DFT results

Q: What does GGA-PBEsol give for Mg2ZnSn3O6 [Fmm2]?
A: The mean high-frequency relative permittivity is 4.648 and the directionally averaged long-wavelength refractive index is 2.156.

Q: What does r²SCAN give for GeLiNO [Pmmn, orthorhombic]?
A: The mean high-frequency relative permittivity is 4.758 and the directionally averaged long-wavelength refractive index is 2.181.

Task: estimate the LDA result for Ga₂STe₂ [Imm2, orthorhombic] (at 6 GPa) (remark: doubtful).
Answer: mean high-frequency relative permittivity 10.58 and directionally averaged long-wavelength refractive index 3.253

Q: What does r²SCAN give for AuBiF₄ [I4₁/amd, tetragonal]?
A: The mean high-frequency relative permittivity is 3.592, the directionally averaged long-wavelength refractive index is 1.895 and the linear birefringence (e-ray index minus o-ray index) is 0.005.

Task: estimate the r²SCAN result for HgNa₂Se₄Si [I4̄2m, tetragonal].
Answer: mean high-frequency relative permittivity 5.461 and directionally averaged long-wavelength refractive index 2.337

Q: What does EV93 give for Cs3AgO [P63/mmc]?
A: The mean high-frequency relative permittivity is 4.748 and the directionally averaged long-wavelength refractive index is 2.179.

Task: estimate the r²SCAN result for PtSe₆Sr [P1̄, triclinic] (remark: doubtful).
Answer: mean high-frequency relative permittivity 7.667 and directionally averaged long-wavelength refractive index 2.769

Task: estimate the GGA-PBEsol result for AgAu₃Cs₆I₂ [I4mm, tetragonal] (remark: doubtful).
Answer: mean high-frequency relative permittivity 5.219 and directionally averaged long-wavelength refractive index 2.284

Task: estimate the r²SCAN+D4 result for MgRb₂Se₄Zn₂ [C2/m, monoclinic].
Answer: mean high-frequency relative permittivity 4.714 and directionally averaged long-wavelength refractive index 2.171

Task: estimate the GGA-PBEsol result for GaPOSeS2 [P1].
Answer: mean high-frequency relative permittivity 5.414 and directionally averaged long-wavelength refractive index 2.327

Task: estimate the GGA-PBEsol result for Mg2Ge2As3P [C2] (remark: doubtful).
Answer: mean high-frequency relative permittivity 11.53 and directionally averaged long-wavelength refractive index 3.396

Task: estimate the LDA result for Rb2SeCl4I2 [I4/m].
Answer: mean high-frequency relative permittivity 4.417, directionally averaged long-wavelength refractive index 2.102 and linear birefringence (e-ray index minus o-ray index) 0.373

Q: What does GGA-PBEsol give for Be3HgZn2Te6 [P3m1] (remark: doubtful)?
A: The mean high-frequency relative permittivity is 8.879 and the directionally averaged long-wavelength refractive index is 2.980.

Task: estimate the GGA-PBEsol result for GeO₇Sc₂Sn [Cm, monoclinic].
Answer: mean high-frequency relative permittivity 3.973 and directionally averaged long-wavelength refractive index 1.993

Task: estimate the GGA-PBEsol result for Be₂S₂Se₃TeZn₄ [C2, monoclinic].
Answer: mean high-frequency relative permittivity 6.962 and directionally averaged long-wavelength refractive index 2.639

Task: estimate the r²SCAN result for Ba₂Bi₂O₅ [P2₁/c, monoclinic].
Answer: mean high-frequency relative permittivity 4.755 and directionally averaged long-wavelength refractive index 2.180

Q: What does LDA give for H2CdO2 [Cm]?
A: The mean high-frequency relative permittivity is 3.582 and the directionally averaged long-wavelength refractive index is 1.893.
Experimentally, H2CdO2 (P-3m1) has a refractive index of 1.7 (at 589 nm, along c).

Q: What does SG4 give for Zn2CdS2Se [Cmc21]?
A: The mean high-frequency relative permittivity is 6.502 and the directionally averaged long-wavelength refractive index is 2.550.

Task: estimate the GGA-PBEsol result for CsIF6 [R-3m].
Answer: mean high-frequency relative permittivity 2.311, directionally averaged long-wavelength refractive index 1.520, linear birefringence (e-ray index minus o-ray index) 0.023 and lowest Γ-point phonon frequency excluding acoustic modes (imaginary reported as negative) -31.11 cm⁻¹

Q: What does r²SCAN give for Cs₂NaO₉Ta₃ [P3̄m1, trigonal]?
A: The mean high-frequency relative permittivity is 5.374, the directionally averaged long-wavelength refractive index is 2.318 and the linear birefringence (e-ray index minus o-ray index) is -0.007.

Task: estimate the SOGGA result for As₂Be₂Sr [P3̄m1, trigonal] (remark: doubtful).
Answer: mean high-frequency relative permittivity 11.20 and directionally averaged long-wavelength refractive index 3.347

Task: estimate the r²SCAN+D4 result for rock-salt OSr.
Answer: mean high-frequency relative permittivity 3.520, directionally averaged long-wavelength refractive index 1.876 and linear birefringence (e-ray index minus o-ray index) 0.000
In experiments on it, the electronic permittivity is 3.46 and the refractive index is 1.856 (rock-salt, at 656 nm).

Q: What does r²SCAN+D3(BJ) give for Na2YScSe4 [P2/m]?
A: The mean high-frequency relative permittivity is 5.810 and the directionally averaged long-wavelength refractive index is 2.410.

Q: What does r²SCAN+D3(BJ) give for Be₂CdSe₄Zn [Pc, monoclinic]?
A: The mean high-frequency relative permittivity is 6.025 and the directionally averaged long-wavelength refractive index is 2.454.

Q: What does GGA-PBEsol give for BrCdNSr [R3̄m, rhombohedral] (remark: doubtful)?
A: The mean high-frequency relative permittivity is 6.551 and the directionally averaged long-wavelength refractive index is 2.560.

Q: What does r²SCAN give for C₂KN₂Na [Pmc2₁, orthorhombic]?
A: The mean high-frequency relative permittivity is 1.614 and the directionally averaged long-wavelength refractive index is 1.271.
Experiment gives C2KN2Na (phase not stated) a refractive index of 1.465 (at 589 nm).

Task: estimate the HLE16 result for Cd₃MgSSeTe₂ [Pm, monoclinic].
Answer: mean high-frequency relative permittivity 5.029 and directionally averaged long-wavelength refractive index 2.243

Q: What does r²SCAN give for AuGaSe₂ [P4₂/m, tetragonal]?
A: The mean high-frequency relative permittivity is 4.975, the directionally averaged long-wavelength refractive index is 2.230 and the linear birefringence (e-ray index minus o-ray index) is 0.155.

Q: What does GGA-PBEsol give for ZnTe [F-43m] (remark: doubtful)?
A: The mean high-frequency relative permittivity is 9.113 and the directionally averaged long-wavelength refractive index is 3.019.
In experiments on it, the electronic permittivity is 7.28 and the refractive index is 2.8 (zincblende, at 1030 nm).

Task: estimate the r²SCAN result for GeO₄Zr [I4₁/amd, tetragonal].
Answer: mean high-frequency relative permittivity 4.165, directionally averaged long-wavelength refractive index 2.041 and linear birefringence (e-ray index minus o-ray index) 0.091

Q: What does GGA-PBEsol give for LuRb₂SbTe₄ [P2/m, monoclinic] (remark: doubtful)?
A: The mean high-frequency relative permittivity is 9.334 and the directionally averaged long-wavelength refractive index is 3.055.

Task: estimate the GGA-PBEsol result for Cd₂Pb₂S₅Sn [R3m, rhombohedral] (remark: doubtful).
Answer: mean high-frequency relative permittivity 15.58 and directionally averaged long-wavelength refractive index 3.947